monoclinic C2 Hf2 Zr1 in C2/m by r²SCAN => highest zone-centre vibrational wavenumber excluding the longitudinal-optical (LO) shift 632 cm-1, lowest optical phonon frequency 130 cm-1, root mean square phonon frequency ω_rms 379 cm-1
Sr2ZnGe2O7 in P-421m by r²SCAN => highest zone-centre vibrational wavenumber excluding the longitudinal-optical (LO) shift 853 cm-1, intensity of the strongest IR band in the 770–1250 cm⁻¹ region relative to the total IR intensity at all frequencies 8 %, integrated molar absorption coefficient of the strongest IR line from 770 to 1250 cm⁻¹ 493 km/mol per formula unit, ΣI_IR/V (770–1250 cm⁻¹) 4.11 km/mol per Å³, wavenumber of the most intense infrared band in the 770–1250 cm⁻¹ region 785 cm-1
orthorhombic Ge2 Rh4 Y1 in Pnma by r²SCAN => highest zone-centre vibrational wavenumber excluding the longitudinal-optical (LO) shift 280 cm-1, lowest optical phonon frequency 53 cm-1, ν(Y) for oscillation in unison with its own images 150.5 cm-1
hexagonal As1 Pd1 Sr1 in P6₃/mmc by r²SCAN => highest zone-centre vibrational wavenumber excluding the longitudinal-optical (LO) shift 222 cm-1, lowest optical phonon frequency 62 cm-1, ν(Sr) for oscillation in unison with its own images 95.6 cm-1
monoclinic La2 Mg1 O6 Ti1 in P2₁/c by r2SCAN+rVV10 => highest zone-centre vibrational wavenumber excluding the longitudinal-optical (LO) shift 722 cm-1, position of the strongest Raman peak between 700 and 1400 cm⁻¹ 722 cm-1, Raman scattering efficiency of the strongest peak in the 700–1400 cm⁻¹ range 110.1 10⁻⁹ per cm and steradian, integrated intensity of the strongest Raman peak between 700 and 1400 cm⁻¹ relative to the whole spectrum 13 %, total Raman scattering efficiency in the 700–1400 cm⁻¹ range (excluding LO modes) 110.4 10⁻⁹ per cm and steradian; vs measured: highest zone-centre phonon = 722.2 cm⁻¹ (powder, Raman)
tetragonal Cl1 Se1 V1 in I-4m2 by r²SCAN => highest zone-centre vibrational wavenumber excluding the longitudinal-optical (LO) shift 334 cm-1, strength of the most intense infrared absorption line normalised to the summed strength of all lines 54 %, integrated intensity of the strongest infrared band 144 km/mol per formula unit, total integrated infrared absorption intensity per unit volume 4.07 km/mol per Å³, strongest IR peak wavenumber 240 cm-1
MgTa2N3 in P63/mcm by r²SCAN => highest zone-centre vibrational wavenumber excluding the longitudinal-optical (LO) shift 710 cm-1, lowest optical phonon frequency 104 cm-1, root mean square phonon frequency ω_rms 451 cm-1
orthorhombic Au3 Ba1 Cd2 in Cmcm by r²SCAN => highest zone-centre vibrational wavenumber excluding the longitudinal-optical (LO) shift 183 cm-1, lowest optical phonon frequency 18 cm-1, ν(Ba) for oscillation in unison with its own images 66 cm-1
rhombohedral C3 N1 Sc8 in R-3m by r²SCAN => highest zone-centre vibrational wavenumber excluding the longitudinal-optical (LO) shift 604 cm-1, root mean square phonon frequency ω_rms 330 cm-1
β-NaGaO₂ by r²SCAN => highest zone-centre vibrational wavenumber excluding the longitudinal-optical (LO) shift 746 cm-1, position of the strongest Raman peak between 120 and 400 cm⁻¹ 153 cm-1, Raman scattering efficiency of the strongest peak in the 120–400 cm⁻¹ range 6.4 10⁻⁹ per cm and steradian, integrated intensity of the strongest Raman peak between 120 and 400 cm⁻¹ relative to the whole spectrum 5 %, total Raman scattering efficiency in the 120–400 cm⁻¹ range (excluding LO modes) 16.8 10⁻⁹ per cm and steradian
cubic F10 Rb1 Sm3 in Fm-3m by r²SCAN => highest zone-centre vibrational wavenumber excluding the longitudinal-optical (LO) shift 491 cm-1, position of the strongest Raman peak between 120 and 400 cm⁻¹ 337 cm-1, Raman scattering efficiency of the strongest peak in the 120–400 cm⁻¹ range 13.9 10⁻⁹ per cm and steradian, integrated intensity of the strongest Raman peak between 120 and 400 cm⁻¹ relative to the whole spectrum 33 %, total Raman scattering efficiency in the 120–400 cm⁻¹ range (excluding LO modes) 37.5 10⁻⁹ per cm and steradian
Mg2Zr5O12 in P-1 by r2SCAN+rVV10 => highest zone-centre vibrational wavenumber excluding the longitudinal-optical (LO) shift 752 cm-1, position of the strongest Raman peak between 700 and 1400 cm⁻¹ 752 cm-1, Raman scattering efficiency of the strongest peak in the 700–1400 cm⁻¹ range 9.8 10⁻⁹ per cm and steradian, integrated intensity of the strongest Raman peak between 700 and 1400 cm⁻¹ relative to the whole spectrum 2 %, total Raman scattering efficiency in the 700–1400 cm⁻¹ range (excluding LO modes) 15.9 10⁻⁹ per cm and steradian
rhombohedral Gd1 Li1 Te2 in R-3m by r²SCAN => highest zone-centre vibrational wavenumber excluding the longitudinal-optical (LO) shift 201 cm-1
Ca2Cu3Si5 in Ibam by r²SCAN => highest zone-centre vibrational wavenumber excluding the longitudinal-optical (LO) shift 409 cm-1, lowest optical phonon frequency 83 cm-1, ν(Ca) for oscillation in unison with its own images 188.3 cm-1
trirutile Cr₂WO₆ by r2SCAN+U+rVV10 => highest zone-centre vibrational wavenumber excluding the longitudinal-optical (LO) shift 867 cm-1, strength of the most intense infrared absorption line normalised to the summed strength of all lines 34 %, integrated intensity of the strongest infrared band 3976 km/mol per formula unit, total integrated infrared absorption intensity per unit volume 126.60 km/mol per Å³, strongest IR peak wavenumber 617 cm-1
orthorhombic F4 Se1 in P2₁2₁2₁ by r2SCAN+D4 => highest zone-centre vibrational wavenumber excluding the longitudinal-optical (LO) shift 724 cm-1, position of the strongest Raman peak 720 cm-1, strongest-peak-to-total Raman area ratio A_peak/A_total 22 %